Calculated properties

At the PBEsol level, Pb2BiPO6 [P4/mmm] shows a density of 8.890 g/cm³, a mean distance to the nearest neighbour of 2.079 Å, a lattice constant a of 4.231 Å, a lattice constant c of 7.828 Å and a mean distance from the P site to its 2 nearest neighbours of 1.581 Å. At the MACE-MPA-0 (machine-learned potential) level, LaScO₃ [No. 164] shows a formation energy of -3.47 eV per atom. At the rev-vdW-DF2 level, InGa₂P₃ [No. 119] (-3.6% uniaxial strain along [100], other dimensions held) shows a calculated band gap of 0.86 eV. At the r²SCAN level, Y₃AlN₄ [No. 6] shows a mean distance from the Y site to its 4 nearest neighbours of 2.278 Å. According to rev-vdW-DF2, a 2D slab of MoSe₂ (+1% uniaxial strain along a shortest lattice vector) has an ionization potential of 5.47 eV. At the PBEsol level, TaNbRu6 [P4/mmm] (-1.5% uniaxial strain along [100]) shows a volume of 14.2 Å³ per atom. In experiments on LaCr4Cu3O12 (Im-3), the ordered moment is 1.6 μB (for Cr, 5 K, neutron powder diffraction). At the r²SCAN level, LaCr₄Cu₃O₁₂ [No. 71] shows a largest spin moment on one atom of 2.650 μB. According to PET-OMat-S (machine-learned potential), TaNbCN [P4/mmm] has an elastic constant C44 of 95.16 GPa, a Poisson's ratio (Hill average) of 0.309, a longitudinal speed of sound in a polycrystal of 6.566 km/s, a transverse speed of sound in a polycrystal of 3.451 km/s and an elastic Debye temperature of 514.6 K. According to r2SCAN+rVV10, a 2D slab of TaMo₃Se₈ has a work function of 5.50 eV. According to PBEsol, HfGeSi₂O₈ [No. 119] (on the lattice of HfZrSi2O8) has a mean distance to the nearest neighbour of 1.730 Å and a mean distance from the Ge site to its 8 nearest neighbours of 2.158 Å. At the PBEsol level, AgSbS₂ [No. 47] (+1.6% biaxial strain in the (001) plane) shows a longest distance from Sb to its first shell of neighbours of 2.696 Å and a strain normal to the (001) plane of -1.177 %. At the r²SCAN level, La₂CoTiO₆ [No. 225] (remark: doubtful: it includes the strain energy of another functional's geometry) shows a formation energy of -3.06 eV per atom.